First-principles data

When Ni₂Rh (P3̄m1) is calculated with LDA, the calculated band gap is 0.00 eV. When W3Co3SnGeSi2 (Pm) is calculated with PET-OMat-S (machine-learned potential) (remark: without LO-TO splitting), the highest phonon wavenumber at q = 0 (without LO–TO splitting) is 498 cm⁻¹. When La₃Mg (Pm3̄m) is calculated with PBEsol (remark: doubtful), the mean Fermi speed is 3.733 10⁵ m/s. When Co₇Zr₄Ge₆ (Im3̄m) (+1% uniaxial strain along [001]) is calculated with PBE, the volumetric mass density is 8.201 g/cc, the mean distance to the closest neighbouring atom is 2.517 Å, the shortest Zr–neighbor distance in the first coordination shell is 2.778 Å, the longest Zr bond length in the first coordination shell is 2.847 Å and the ⟨ε⊥⟩ is -0.273 %. We ran PBE+D3(BJ) on tetragonal BiOCl (P4/nmm) (at 2 GPa) and found that its calculated lowest direct bandgap is 2.937 eV. In the lab, BiOCl (P4/nmm) at ambient pressure shows a smallest direct gap of 3.5 eV (298 K, optical absorption). We ran MACE-MPA-0 (machine-learned potential) on TiTeO₄ (Cmmm) and found that its bulk modulus K is 167 GPa. When InLiCs₂Cl₆ (R3̄m) is calculated with LDA, the CBM effective mass is 0.72 m_0. We ran PBEsol on V₃W₂C₅ (I4̄m2) (on the lattice of W2Si3C5) and found that its density of states within about 0.2 eV of the Fermi energy is 0.597 states/eV per atom. We ran PBE on Co₉Hf₅As₇ (Amm2) and found that its cell parameter a is 3.821 Å, its lattice parameter b is 25.14 Å and its c-axis length is 6.289 Å. We ran vdW-DF on NbReS4 (P-6m2) (remark: doubtful: it includes the strain energy of another functional's geometry) and found that its heat of formation is -0.78 eV atom⁻¹. We ran PBE+U on Li6Fe5CoO12 (C2/m) and found that its net magnetization is 0.21 μB per atom. We ran PBE+D3(BJ) on Cu₂AsCl (P6̄m2) and found that its mean atomic volume is 19.6 Å^3/atom. When In₇Te₁₀ (R32) (+2.4% biaxial strain in the (11-20) plane, other dimensions held) is calculated with PBEsol, the mean distance to the closest neighbouring atom is 2.789 Å, the shortest In–neighbor distance in the first coordination shell is 2.745 Å and the longest In bond length in the first coordination shell is 2.870 Å. We ran PBEsol on monoclinic copper germanium sulphide (Cc) (+2% biaxial strain in the (001) plane) and found that its cell parameter a is 6.512 Å, its lattice parameter b is 11.35 Å, its c-axis length is 6.351 Å, its volumetric mass density is 4.450 g/cc, its mean distance to the closest neighbouring atom is 2.259 Å and its shortest S–neighbor distance in the first coordination shell is 2.237 Å. In experiments on Cu2GeS3 (Cc), a = 6.449, b = 11.319, c = 6.428 Å (on the paper's own axes). In experiments on unstrained Cu2GeS3 (Cc), the density is 4.36 g/cm³. When Si3C (P-4m2) (+2.4% biaxial strain in the (001) plane) is calculated with GFN1-xTB (tight binding) (remark: without LO-TO splitting), the highest phonon wavenumber at q = 0 (without LO–TO splitting) is 515 cm⁻¹. We ran PBE on barium dihydride (P4₂/mnm) and found that its structural energy difference relative to the P63/mmc form is 131.1 meV per atom.